Simulation summary

- NH4FePO4·H2O in Pc: r²SCAN+U+rVV10 and HSE06 ion-clamped dielectric constant 2.62, phonon contribution to the static permittivity 4.64, optical index n 1.62, optical anisotropy Δn 0.050, normal-incidence reflectivity from ε_∞ 0.056, electronic polarizability 9.88 Å³ per formula unit
- Sr2InWO6 in P2_1/c: HSE06 ion-clamped dielectric constant 4.26, optical index n 2.06, optical anisotropy Δn 0.003, normal-incidence reflectivity from ε_∞ 0.120, electronic polarizability 16.6 Å³ per formula unit
- potassium hexafluoroaurate in R-3m: HSE06 ion-clamped dielectric constant 2.39, optical index n 1.55, optical anisotropy Δn 0.054, normal-incidence reflectivity from ε_∞ 0.046, electronic polarizability 9.13 Å³ per formula unit
- Lu2Cu2O5 in Pna21: HSE06 ion-clamped dielectric constant 4.06, optical index n 2.01, optical anisotropy Δn 0.105, normal-incidence reflectivity from ε_∞ 0.113, electronic polarizability 13.5 Å³ per formula unit
- Tb2S3 in Pnma: HSE06 ion-clamped dielectric constant 6.85, optical index n 2.62, optical anisotropy Δn 0.035, normal-incidence reflectivity from ε_∞ 0.200, electronic polarizability 17.2 Å³ per formula unit
- potassium strontium carbonate fluoride in P-6m2: r2SCAN ion-clamped dielectric constant 2.25, phonon contribution to the static permittivity 8.92, optical index n 1.50, optical anisotropy Δn 0.108, normal-incidence reflectivity from ε_∞ 0.040, electronic polarizability 7.88 Å³ per formula unit [measured: size of the birefringence = 0.1117 (at 532 nm, refractive indices measured at five wavelengths)]
- Li5TaO5 in C2/m: r2SCAN ion-clamped dielectric constant 3.39, phonon contribution to the static permittivity 16.8, optical index n 1.84, optical anisotropy Δn 0.074, normal-incidence reflectivity from ε_∞ 0.088, electronic polarizability 11.3 Å³ per formula unit
- CaYCuTe2Se in Cmcm: r²SCAN and r²SCAN+rVV10 ion-clamped dielectric constant 8.72, phonon contribution to the static permittivity 9.03, optical index n 2.95, optical anisotropy Δn 0.060, normal-incidence reflectivity from ε_∞ 0.244, electronic polarizability 26.7 Å³ per formula unit
- GdY15O24 in C2: r²SCAN and HSE06 ion-clamped dielectric constant 3.52, phonon contribution to the static permittivity 9.09, optical index n 1.88, optical anisotropy Δn 0.001, normal-incidence reflectivity from ε_∞ 0.093, electronic polarizability 65.3 Å³ per formula unit
- MnInMoF6 in P-31c: HSE06 ion-clamped dielectric constant 2.55, optical index n 1.60, optical anisotropy Δn 0.021, normal-incidence reflectivity from ε_∞ 0.053, electronic polarizability 13.0 Å³ per formula unit
- YInS3 in P2_1/m: HSE06 ion-clamped dielectric constant 5.04, optical index n 2.24, optical anisotropy Δn 0.039, normal-incidence reflectivity from ε_∞ 0.147, electronic polarizability 18.7 Å³ per formula unit
- Ba3BiO3Cl3 in Pnma: HSE06 ion-clamped dielectric constant 3.24, optical index n 1.80, optical anisotropy Δn 0.039, normal-incidence reflectivity from ε_∞ 0.082, electronic polarizability 25.7 Å³ per formula unit